{"compound": "ilmenite-type ZnSnO3", "space_group": "R-3", "system": "(10-11) surface, 8.7 Å film", "lab value": "bulk ZnSnO3 (R-3): band gap 3.7 eV (powder, optical absorption)", "method": "vdW-DF-C09", "computed energy band gap [eV]": 1.37}